First-principles data

## Lu3C (Immm, no. 71), at the lattice parameters of Y3C
PBEsol+SOC results
density of states within about 0.2 eV of the Fermi level: 1.231 states/eV per atom

## GeSi3 (P2/m, no. 10), -0.5% equibiaxial strain in (010)
r2SCAN meta-GGA results
lowest optical phonon at the zone centre (negative if imaginary): 83.13 cm⁻¹

## Cr3Si-type Nb3Pt
HSE12s results
density of states within about 0.2 eV of the Fermi level: 1.002 states/eV per atom

## LiO (P42/mnm), -1.6% uniaxial strain along [100]
DFT (PBEsol) results
remark: without LO-TO splitting
highest zone-center phonon frequency: 879 cm-1
expt.: unstrained LiO (P63/mmc): highest zone-centre phonon = 788 cm⁻¹ (powder, Raman)

## trigonal Se (P3121, no. 152), under uniaxial strain of +1.5% in the [1-100] direction, other dimensions fixed
MACE-MPA-0+D3(BJ) (machine-learned potential) results
lowest optical phonon at the zone centre (negative if imaginary): 81.56 cm⁻¹

## BeO (P42/mnm), at 10 GPa
DFT (PBEsol) results
volume: 6.8 Å³/atom
expt.: BeO (P42/mnm) at ambient pressure: volume = 6.97 Å³/atom (diffraction)

## NbNi (P4/mmm)
PET-OMat-S (machine-learned potential) results
bulk modulus: 178 GPa

## BeZnCdTe3 (Cc, no. 9)
DFT (PBEsol) results
volume: 27.5 Å³/atom

## beta-BaZrF6, +3% equibiaxial strain in (001)
DFT (PBEsol) results
remark: without LO-TO splitting
highest zone-center phonon frequency: 544 cm-1

## IrCo2Al3 (Cmmm)
PET-OMat-S (machine-learned potential) results
volume: 12.4 Å³/atom

## In5As2Sb3 (I-4m2, no. 119)
r2SCAN meta-GGA results
lowest optical phonon at the zone centre (negative if imaginary): 35.98 cm⁻¹
mean lattice thermal conductivity at 300 K: 10.28 W/(m K)
lattice thermal conductivity across the c axis at 300 K: 11.51 W/(m K)
mean lattice thermal conductivity at 300 K with a single isotope of each element: 10.31 W/(m K)

## Mg4ZnS2Se3 (Imm2, no. 44), -0.75% equibiaxial strain in (001)
HISS results
calculated band gap: 4.08 eV

## Cs2RbKCl2F2 (P2/m)
r2SCAN meta-GGA results
mean electron effective mass: 0.47 m_e

## Rb2AcYTe3S (Pm, no. 6)
DFT (PBEsol) results
formation energy: -1.49 eV/atom

## Ba2SrCdS4 (Cmmm, no. 65)
DFT (PBEsol) results
remark: doubtful
hole mass (harmonic mean over directions): 0.523 m_e

## Ga4Al3NAs6 (R3m, no. 160)
PET-MAD-S 1.6 (machine-learned potential) results
lowest optical phonon at the zone centre (negative if imaginary): 32.11 cm⁻¹

## OsGe (P213, no. 198)
r2SCAN meta-GGA results
calculated smallest direct gap: 0.477 eV

## Cu4SeO (P-43m, no. 215)
DFT (PBEsol) results
remark: doubtful: the cell and its end members may not have kept one structure
energy of mixing from Cu2O and Cu2Se in the Pn-3m structure: -7.214 meV/atom

## K2ZnTe2 (Ibam, no. 72)
DFT (PBEsol) results
volume: 34.6 Å³/atom

## Ba3TaNbO8 (R3m, no. 160)
DFT-LDA results
remark: doubtful: it includes the strain energy of another functional's geometry
energy of mixing from Ba3Nb2O8 and Ba3Ta2O8 in the R-3m structure: 0.058 meV/atom

## GaB2NSb2 (P3m1)
r2SCAN meta-GGA results
elastic constant C33: 253.2 GPa
elastic constant C44: 59.54 GPa
Poisson's ratio (Hill average): 0.220
longitudinal speed of sound in a polycrystal: 5.812 km/s
transverse speed of sound in a polycrystal: 3.482 km/s
elastic Debye temperature: 452.3 K

## MgLa2HfO6 (R-3, no. 148)
DFT (PBEsol) results
volume: 12.8 Å³/atom

## IrPt3 (I4/mmm, no. 139)
LDA+SOC results
density of states within about 0.2 eV of the Fermi level: 1.539 states/eV per atom
mean Fermi velocity: 3.050 10⁵ m/s

## YHfTaO6 (P42nm, no. 102)
DFT (PBEsol) results
lowest optical phonon at the zone centre (negative if imaginary): 66.80 cm⁻¹
mean electronic relative permittivity: 4.849
long-wavelength refractive index (mean over directions): 2.202
birefringence (extraordinary less ordinary index): 0.097